DFT results

hybrid DFT (HSE06) predicts that CuScW2O8 (C2/c) has a calculated electronic band gap of 1.7 eV. DFT (LDA) predicts that a (100)-oriented film of TiGa3 (thickness ≈ 8 Å, Ge substituted for the outermost Ga) has a DOS within ~0.2 eV of EF of 0.480 states/eV per atom. revPBE gives MgSiO3 (C2/m) (remark: doubtful) a harmonic mean of the directional hole effective masses of 8.297 m_e. WC gives cubic Laves phase YRh2 a DOS within ~0.4 eV of EF of 0.693 states/eV per atom. revPBE predicts that the (11-20) face of Au2CdHfSn2 (R3m) (9.2 Å thick layer) (remark: doubtful: it includes the strain energy of another functional's geometry) has a surface formation energy of 0.9 J m⁻². r²SCAN+rVV10 gives the (11-20) surface of TaPbS2 (P63/mmc) (8.2 Å film) a calculated electronic band gap of 0.0 eV. As measured, bulk TaPbS2 (P63/mmc) has a band gap of 0 eV (a metal, no gap). DFT (LDA) predicts that the (001) face of Ta2O5 (C2/m) (10.3 Å thick layer) has an E_vac − E_VBM of 6.6 eV. DFT-PBE gives PdNiGe2 (Pmm2) a DOS within ~0.2 eV of EF of 0.309 states/eV per atom, an average band velocity magnitude at EF of 6.078 10⁵ m/s, an isotropic shear modulus μ (Hill approximation) of 36.45 GPa, a VRH-averaged elastic modulus E of 99.67 GPa, a Poisson's ratio (Voigt–Reuss–Hill average) of 0.367 and a longitudinal sound speed in the polycrystalline material of 4.473 km/s.